As3Ga4P in P-43m; PBE+D3(BJ); calculated electronic band gap 0.74 eV [measured: As3Ga4P (alloy, F-43m): band gap = 1.72 eV (film, photoluminescence)]
In in I4/mmm, +2.4% biaxial strain parallel to (001); PBE; calculated electronic band gap 0.00 eV [measured: unstrained In (I4/mmm): band gap = 0 eV (a metal, no gap)]
GaInN4Sc2 in Fmmm; PBE; calculated electronic band gap 1.44 eV
AsPdSe in Immm, external pressure of 20 GPa; LDA (VWN); calculated electronic band gap 0.00 eV
AlB4GaMn4 in C2/m, +1% biaxial strain parallel to (010); PBE; calculated electronic band gap 0.00 eV
Cs2Se2Te in Cmc21, [010] axis strained by +1.6%, remaining dimensions unchanged; PBE; calculated electronic band gap 0.82 eV
Hf2O8TiZr in P-4m2; PBE; calculated electronic band gap 2.29 eV
Pb2HfSnO6 in P4/mmm; PBE; calculated electronic band gap 2.30 eV
C15 Al2Sc in Fd-3m; PBEsol; calculated electronic band gap 0.00 eV [measured: band gap = 0 eV (C15 (Cu2Mg type), a metal, no gap)]
As2Cd3I2Mn in P3m1, ISPIN = 1; LDA; calculated electronic band gap 0.00 eV
N5Ta4 in I4/m, +2% biaxial strain parallel to (110); PBE; calculated electronic band gap 0.00 eV
MoSe2Te2W in P-6m2, -2.4% biaxial strain parallel to (0001); rev-vdW-DF2; calculated electronic band gap 0.46 eV